With PBE0@PBE, we obtain for ideal β-cristobalite SiO2 a calculated minimum vertical band gap of 7.988 eV. When SiO2 (P42/mnm) is measured, the optical gap is 8.75 eV (single crystal, 290 K, optical absorption threshold). Calculations on cubic TlVN2 (space group #227) with B3LYP yield a calculated minimum vertical band gap of 1.633 eV, a modulus of rigidity (Hill average) of 30.61 GPa, an isotropic Young's modulus in the Voigt–Reuss–Hill (VRH) scheme of 84.41 GPa, a C11 of 141.2 GPa, a C12 of 103.6 GPa and a C44 of 42.44 GPa. Calculations on trigonal B6PAs3Sb2 (space group #156) with M06-HF yield a calculated minimum vertical band gap of 5.982 eV. Calculations on rhombohedral NaCdCl3 (space group #148) (keeping the NaCdBr3 lattice) with DD-PBE0 yield a calculated minimum vertical band gap of 6.399 eV. With DD-RSH-CAM, we obtain for HgI (space group I4/mmm) (at 2 GPa) a calculated minimum vertical band gap of 2.444 eV. Calculations on rhombohedral BeMg3S2Se2 (space group #160) with r²SCAN yield a calculated minimum vertical band gap of 3.442 eV. With HSE06, we obtain for MgCu2SnS4 (space group I-42m) a calculated minimum vertical band gap of 1.525 eV. In the lab, it shows a band gap of 1.6 eV. With optPBE-vdW, we obtain for C5Cl3MnO5Sn (space group P21/c) (+2% biaxial strain in the (001) plane) a calculated minimum vertical band gap of 3.405 eV. Calculations on Si2CO6 (space group C2) (+1.5% biaxial strain in the (001) plane, other dimensions held) with HSE06 yield a calculated minimum vertical band gap of 8.174 eV. With DD-PBE0, we obtain for Cl (space group Cmce) (at 3 GPa) a calculated minimum vertical band gap of 4.923 eV. Calculations on triclinic C7H7ClN2O (space group #2) with HSE06+D3(BJ) yield a calculated minimum vertical band gap of 3.829 eV. With TASK, we obtain for hexagonal CsSrCO3F (space group #187) a calculated minimum vertical band gap of 7.124 eV. With SCAN, we obtain for Ga2Al2PAs3 (space group P3m1) a calculated minimum vertical band gap of 1.480 eV. With DD-r2SCANH, we obtain for monoclinic C2H12N12O4 (space group #15) (P = 3 GPa) a calculated minimum vertical band gap of 4.681 eV. With HSE03, we obtain for cubic Pb3WO6 (space group #225) (P = 1.5 GPa) a calculated minimum vertical band gap of 1.006 eV. Calculations on trigonal TiMoS2Se2 (space group #156) with GFN1-xTB (tight binding) (remark: doubtful: it relaxed to a cell whose proportions differ from the given one's by over 8%) yield a calculated minimum vertical band gap of 0.437 eV. With HSE06, we obtain for Cs4Au2AsP (space group Amm2) (-2.4% uniaxial strain along [100], other dimensions held) a calculated minimum vertical band gap of 1.478 eV and a harmonic average of the effective mass of holes over crystal directions of 0.936 mₑ. Calculations on monoclinic Ge2ZrSnO6 (space group #6) with PBE0@PBE yield a calculated minimum vertical band gap of 4.763 eV. Calculations on orthorhombic SnSbSe (space group #52) with B1WC yield a calculated minimum vertical band gap of 1.787 eV. Calculations on Mg3BN3 (space group P63/mmc) with WC yield a calculated minimum vertical band gap of 1.309 eV. Calculations on rhombohedral K3TaSeTe3 (space group #160) with HSE06 yield a calculated minimum vertical band gap of 1.952 eV. Calculations on cinnabar (HgS) (space group #154) with LDA yield a calculated minimum vertical band gap of 1.326 eV. Experiment gives it a band gap of 2.0 eV (red form). With r2SCAN+rVV10, we obtain for O1-NiO2 (space group #164) (-1.6% axial strain in the [1-100] direction) a calculated minimum vertical band gap of 1.337 eV. Calculations on monoclinic MgCdHg4Se2Te4 (space group #5) with HSE06 yield a calculated minimum vertical band gap of 2.089 eV and a harmonic average of the effective mass of holes over crystal directions of 1.195 mₑ.